Ni₂PClBr₂ (Pmm2), 2D sheet, 1-layer-thick film
functional: DFT-LDA
theoretical band gap: 0.00 eV

HgTe (F-43m), (110) surface, 7.1 Å film
functional: DFT (PBE)
electron affinity: 4.27 eV
lab value: HgTe (F-43m): electron affinity 5.5 eV

cubic aluminum arsenide(110) slab, 8.1 Å thick film
functional: r2SCAN+rVV10
ionization potential: 5.68 eV
lab value: AlAs (F-43m): ionisation energy 6 eV

InSb, (110) film, about 9 Å thick
functional: DFT (PBE)
lattice constant a: 4.687 Å
lattice constant b: 6.629 Å
mean distance to the nearest neighbour: 2.857 Å
height between the outermost atoms: 7.670 Å

Ni2Cu3 (I4/mmm), (110) surface, 3.5 Å film
functional: DFT (PBE)
work function: 4.73 eV

rutile tin dioxide(001) slab, 8.0 Å thick film
functional: r2SCAN meta-GGA
ionization potential: 6.71 eV
lab value: SnO2 (P42/mnm): ionisation energy 8.6 eV

PbSi₅(112̄0) slab (P3m1), 8.0 Å thick film
functional: PET-OMAD-S (machine-learned potential)
surface energy: 1.01 J/m2

TiMoP2 (Imm2), Cl substituting for P (next to 4 Mo and 2 Ti), 1 in 18
functional: r2SCAN meta-GGA
density of states within about 0.4 eV of the Fermi level: 0.332 states/eV per atom

Hf₂TiVO₈ (P1), neutral oxygen vacancy defect (next to 2 Hf and 1 V), 36 atoms per supercell
functional: r2SCAN meta-GGA
net spin moment of the cell: 3 μB
largest spin moment on one atom: 1.092 μB

r-boron nitride (R3m)
functional: DFT-LDA
volume: 8.6 Å³/atom
lab value: BN (F-43m): volume 5.91 Å³/atom (diffraction)

wurtzite GaP (P63mc)
functional: r2SCAN meta-GGA
theoretical smallest direct gap: 1.690 eV
lab value: GaP (P63mc): band gap 2.19 eV (nanostructure, film, 10 K, photoluminescence excitation)

Zn6SeTe5 (P3m1)
functional: HSE06@PBE
theoretical widest gap near the Fermi level: 1.549 eV
theoretical gap between filled and empty levels: 1.549 eV

Ga3AlP3As (Cm), (010) surface, 3.9 Å film
functional: DFT (PBE)
ionization potential: 5.61 eV

potassium niobate (P4mm), strontium atom occupying a potassium lattice site, 1 out of 8
functional: DFT (PBE)
remark: doubtful: it includes the strain energy of another functional's geometry
substitution energy: -2.22 eV

cubic dititanium carbide, neutral interstitial titanium, C-rich case, periodic cell with 24 atoms
functional: MACE-MPA-0 (machine-learned potential)
formation energy: 5.87 eV

MgCd₄Se₂Te₃ (I4̄m2)
functional: DFT (PBEsol)
volume: 31.3 Å³/atom